Formula & Space group & System & experiment & Method & Remark & Calculated E$_g$ [eV] \\
\hline
Mg$_4$GaSn intermetallic & P4/mmm & (101) slab, d$_{slab}$ = 11.4 Å & - & HSE06 & - & 0.00 \\
silver gold mercury sulfide AgAuHg$_2$S$_2$ & P$\bar{1}$ & - & - & HSE03 & - & 1.43 \\
TiPd intermetallic & P4/mmm & (110) slab, d$_{slab}$ = 3.9 Å & - & PBEsol+DMFT & - & 0.00 \\
titanium vanadium oxide TiVO$_4$ & Pmma & (110) slab, d$_{slab}$ = 6.6 Å & - & HSE06 & doubtful & 0.70 \\
TiCo intermetallic & Pnma & (010) slab, d$_{slab}$ = 12.2 Å & bulk TiCo (Pm-3m): band gap = 0 eV (a metal, no gap) & r2SCAN & - & 0.00 \\
Ti$_4$Nb$_3$Pt$_2$ intermetallic & - & (10$\bar{1}$0)-oriented slab, film thickness ~8 Å, plane indexed on the ordered lattice & - & HSE12s & - & 0.00 \\
ScSbO$_4$ & P2$_1$/c & - & - & PBEsol & - & 2.17 \\
AlGeTe3 & P-31m & sheet, 1 layer & - & HSE06+D3 & - & 1.98 \\
(11$\bar{2}$0) CsHSe surface & R3m & d$_{slab}$ = 8.4 Å & - & HSE06 & - & 3.51 \\
Ru3Co2Ni2 & Cm & (010) surface, 5.1 Å film & - & HISS & - & 0.00 \\
1T-tantalum(IV) telluride & P$\bar{3}$m1 & free-standing 2D crystal, 1L & bulk TaTe2 (C2/m): band gap = 0 eV (metallic, no gap) & HSE06+D3(BJ) & - & 0.00 \\
BaSrLa$_2$N$_2$Se$_2$ & Pc & - & - & sX-LDA & - & 1.78 \\
HfPt$_2$S$_3$Se$_3$ & Cm & free-standing 2D crystal, 3-layer stack & - & HSE06+D3 & - & 1.02 \\
silver gallate (AgGaO$_2$) & Pna2$_1$ & (010) slab, d$_{slab}$ = 3.5 Å & bulk AgGaO2 (β, cristobalite structure, Pna21): band gap = 2.18 eV & HSE06 & - & 2.69 \\
ZrO$_2$I$_2$ & P$\bar{1}$ & - & - & PBE0 & - & 3.98 \\
(11$\bar{2}$0) Ga$_3$N$_2$P surface & P3m1 & d$_{slab}$ = 8.5 Å & - & HSE06 & - & 1.28 \\